r2SCAN meta-GGA predicts that a (001) slab of Nb1 O8 Sc2 Ta1 [Immm, No. 71] (d_slab = 10.3 Å) has an avg. NN distance rNN of 1.975 Å, a film thickness t from the outermost nuclear positions of 9.419 Å and a separation of the closest pair of atoms of 1.862 Å. DFT (PBE) predicts that a (100) slab of Mg1 O2 Zn1 [Pmn2₁, No. 31] (d_slab = 4.9 Å) has a theoretical band gap of 2.2 eV. Experiment gives Mg0.5Zn0.5O (alloy) a band gap of 4.5 eV (film). SCAN gives a (110) slab of As1 Ga1 (d_slab = 12.1 Å) (remark: doubtful: it includes the strain energy of another functional's geometry) an E_surf of 0.7 J m⁻². As measured, it has a surface energy of 0.86 J/m² (zinc-blende, (110) face). HSE06 hybrid DFT gives a (110) slab of N2 Sc1 Y1 [P4/mmm, No. 123] (d_slab = 9.4 Å) a theoretical minimum direct energy gap of 1.065 eV. DFT (PBEsol) predicts that the (10-10) surface of AlVC2 [P63mc] (11.4 Å film) has an E_surf of 1.9 J m⁻². PBE0 gives a (112̄0) slab of As2 Ga5 P3 [R3m, No. 160] (d_slab = 5.9 Å) a theoretical minimum direct energy gap of 1.922 eV. Experimentally, GaP0.6As0.4 (alloy, F-43m) has a smallest direct gap of 2.16 eV (polycrystal, 1e+17 carriers per cm³, 300 K, electroreflectance). DFT (PBEsol) predicts that a (100) slab of Fe3 Ni2 [C2/m, No. 12] (d_slab = 11.6 Å) has a work function of 4.4 eV. DFT (PBEsol) predicts that substitutional In on the Sn site (In_Sn) in ilmenite-type MgSnO₃ (1 of 8 replaced) has a cell length a of 5.289 Å, a c of 14.12 Å, a ⟨dNN⟩ (dopant site, 6-fold coordination) of 2.168 Å and a volumetric strain based on volume per atom of 0.478 %. r2SCAN meta-GGA gives the (101) surface of BaCr2As2 [I4/mmm] (11.4 Å film) (remark: not the ground state; doubtful: it includes the strain energy of another functional's geometry) an E_surf of 0.9 J m⁻². MACE-MPA-0 (machine-learned potential) predicts that Al3 As1 In1 Sb3 [R3m, No. 160] has a formation enthalpy of -0.2 eV/atom. PET-OMat-S (machine-learned potential) gives As1 Ga1 In2 P2 [Imm2, No. 44] a volume of 25 Å³/atom. DFT (PBE) gives a (101) slab of θ-Al₂Cu (d_slab = 9.5 Å) an avg. NN distance rNN of 2.521 Å, a film thickness t from the outermost nuclear positions of 8.235 Å and a separation of the closest pair of atoms of 2.462 Å. DFT (PBEsol) gives a (0001) slab of hcp Ni [P6₃/mmc, No. 194] (d_slab = 18.1 Å) an avg. NN distance rNN of 2.438 Å, a film thickness t from the outermost nuclear positions of 16.02 Å and a separation of the closest pair of atoms of 2.430 Å. DFT (PBE) gives Al1 Co3 Fe2 [P3̄m1, No. 164] a volume of 12 Å³/atom. revTPSS gives a neutral Al monovacancy (V_Al) (site 2 of 3) in Al5 Mo1 [P6₃22, No. 182] (supercell size: 48 atoms) (remark: doubtful) an average DOS within approximately ±0.4 eV of the Fermi level of 0.281 states/eV per atom. DFT (PBEsol) predicts that neutral antisite Si on the C sublattice (Si_C) (next to 1 Hf and 3 Si) in C2 Hf1 Si1 [P6₃mc, No. 186] (32-atom supercell, +0.8% in-plane biaxial strain, (0001)-oriented in the ordered crystal's frame, pure-element reservoirs) has an E_form of 0.6 eV. DFT-LDA predicts that Ge1 O8 Si3 [Cmmm, No. 65] has a theoretical widest DOS gap near the Fermi level EF of 3.205 eV and a theoretical E_LUMO − E_HOMO of 3.205 eV. SCAN predicts that substitutional Pb on the Li site (Pb_Li) in ferroelectric LiTaO₃ (1 of 8 replaced) (remark: doubtful: it includes the strain energy of another functional's geometry) has a substitution energy E_sub of 5.6 eV. PET-OMAD-S (machine-learned potential) gives a neutral P vacancy in GaP [R-3m] (under +0.75% of biaxial strain in the (0001) plane, 28-atom cell, Ga-rich) an E_form of 1.9 eV. DFT-LDA predicts that the (110) surface of GeSe2 [I-42d] (10.7 Å film) (remark: doubtful: it includes the strain energy of another functional's geometry) has an E_surf of 0.6 J m⁻². WC gives the (11-20) surface of ZrNbBSi [R3m] (5.1 Å film) (remark: doubtful: it includes the strain energy of another functional's geometry) an E_surf of 2.6 J m⁻². HSE06@PBE predicts that Ge1 Li2 O3 [Cmc2₁, No. 36] has a theoretical band gap of 5.6 eV. As measured, Ge1 Li2 O3 (Cmc21) has an optical gap of 6.0 eV. DFT-LDA gives a (0001) slab of In3 Ni2 (ca. 10 Å thick, outermost indium exchanged for gallium) an average DOS within approximately ±0.2 eV of the Fermi level of 0.434 states/eV per atom. PET-MAD-S 1.6 (machine-learned potential) gives YSc2N3 [C2/c] an incompressibility of 170 GPa. DFT (PBE) predicts that substitutional Sn on the Al site (Sn_Al) (site 1 of 4) in Al9 Nb1 Ti2 [C2/m, No. 12] (1 of 18 replaced) (remark: doubtful: it relaxed to a cell whose proportions differ from the given one's by over 8%) has an average DOS within approximately ±0.4 eV of the Fermi level of 0.335 states/eV per atom. DFT (PBEsol) predicts that the (11-20) surface of Y2CoAgBi2 [R3m] (4.6 Å film) has an avg. NN distance rNN of 2.616 Å, a film thickness t from the outermost nuclear positions of 2.869 Å and a separation of the closest pair of atoms of 2.388 Å. r2SCAN meta-GGA gives a neutral monovacancy (V_Si) in Si (32-atom cell, μi = μi(pure element)) (remark: doubtful: it includes the strain energy of another functional's geometry) an E_form of 3.9 eV. In the lab, Si (Fd-3m) shows a vacancy formation energy of 3.6 eV (error 0.5 eV). DFT (PBEsol) gives As1 Ga3 P2 [Imm2, No. 44] a theoretical widest DOS gap near the Fermi level EF of 1.302 eV and a theoretical E_LUMO − E_HOMO of 1.302 eV. DFT (PBEsol) predicts that Ge2 Pd3 Pt1 Si2 [Pm, No. 6] has a D_calc of 9.704 g cm⁻³, an avg. NN distance rNN of 2.455 Å, a cell length a of 5.675 Å, a lattice parameter b of 3.540 Å, a c of 6.096 Å and a β (conventional cell) of 90.04 °. PBE+D3(BJ) gives a 2D slab of Se4 Ti1 Zr1 [P2/m, No. 10] (N = 2 layers) an energy of cleavage of 0.5 J m⁻². DFT (PBE) gives a (010) slab of wolframite-type MgWO₄ (d_slab = 17.3 Å) an avg. NN distance rNN of 1.876 Å, a film thickness t from the outermost nuclear positions of 15.88 Å and a separation of the closest pair of atoms of 1.791 Å. DFT (PBEsol) gives H4 Li2 Pt1 [I4/mmm, No. 139] (remark: doubtful) a hole effective mass (harmonic mean over directions) of 1.170 m₀.